{"compound": "FeRh2Zr3", "space_group": "P4/mmm", "method": "DFT-HSE06", "computed VBM–CBM gap [eV]": 0.00}
{"compound": "Sr2ScNbO6", "space_group": "C2/m", "method": "AM05", "computed VBM–CBM gap [eV]": 2.97}
{"compound": "HfTi2Cr", "space_group": "Immm", "method": "DFT (LDA)", "computed VBM–CBM gap [eV]": 0.00}
{"compound": "InNSc2", "space_group": "P63/mmc", "method": "AM05", "computed VBM–CBM gap [eV]": 0.00}
{"compound": "FeSi-type RuSi", "method": "TPSSh", "computed VBM–CBM gap [eV]": 0.63, "experiment": "band gap 0.26 eV (electrical transport)"}
{"compound": "Cd3MgTe7Zn3", "space_group": "R3m", "method": "PBEsol+D3(BJ)", "computed VBM–CBM gap [eV]": 0.91}
{"compound": "Pd3In", "space_group": "Pm-3m", "system": "+1.6% uniaxial strain along [110]", "method": "HSEsol", "computed VBM–CBM gap [eV]": 0.00}
{"compound": "MgZn5O6", "space_group": "P-3m1", "method": "DFT-HSE06", "computed VBM–CBM gap [eV]": 3.10}
{"compound": "AsBiO6Sr", "space_group": "P312", "system": "-1.2% isotropic strain within the (0001) plane", "method": "r2SCAN+D3(BJ)", "computed VBM–CBM gap [eV]": 2.48}
{"compound": "Al2SiTe", "space_group": "I-42d", "system": "+1.5% shear strain between [001] and [100]", "method": "DFT-HSE06", "computed VBM–CBM gap [eV]": 1.56}
{"compound": "K2Mg2SnTe4", "space_group": "C2/m", "system": "lattice fixed to that of Tl2SnMg2Te4", "method": "Hartree-Fock", "computed VBM–CBM gap [eV]": 6.04}
{"compound": "Ca2AgZn", "space_group": "P4/mmm", "method": "r2SCAN+SOC", "computed VBM–CBM gap [eV]": 0.00}
{"compound": "AgSe2Tl", "space_group": "I-42d", "system": "lattice fixed to that of AgInSe2", "method": "DFT-PBEsol", "computed VBM–CBM gap [eV]": 0.00, "experiment": "unstrained AgSe2Tl (phase not stated): band gap 0.72 eV"}
{"compound": "Cu2Ga3", "space_group": "P-3m1", "system": "[0001] axis strained uniaxially by +0.75%", "method": "AM05", "computed VBM–CBM gap [eV]": 0.00}
{"compound": "ClF6K", "space_group": "R-3", "system": "[11-20] axis strained uniaxially by +0.75%", "method": "DFT-HSE06", "computed VBM–CBM gap [eV]": 4.44}
{"compound": "InRh2Zn", "space_group": "Fm-3m", "system": "lattice fixed to that of LiRh2In", "method": "HISS", "computed VBM–CBM gap [eV]": 0.00}
{"compound": "La2MgO6Zr", "space_group": "R3", "method": "DD-RSH-CAM", "computed VBM–CBM gap [eV]": 7.47}
{"compound": "Cl", "space_group": "Cmce", "method": "HSE06+D3", "computed VBM–CBM gap [eV]": 4.36}
{"compound": "SSeSi2Te2", "space_group": "Cm", "method": "r2SCAN+rVV10", "computed VBM–CBM gap [eV]": 1.21}
{"compound": "Zr6Cr3NiIr2", "space_group": "Cmmm", "method": "DFT-PBEsol", "computed VBM–CBM gap [eV]": 0.00}
{"compound": "Mg6Te5S", "space_group": "Pm", "method": "EV93", "computed VBM–CBM gap [eV]": 2.63}
{"compound": "CaRaSe2", "space_group": "R-3m", "method": "WC", "computed VBM–CBM gap [eV]": 1.85}
{"compound": "HHfN", "space_group": "F-43m", "method": "DFT-HSE06", "computed VBM–CBM gap [eV]": 3.01}
{"compound": "Zn2FeH6", "space_group": "Fm-3m", "method": "B3LYP", "computed VBM–CBM gap [eV]": 4.37}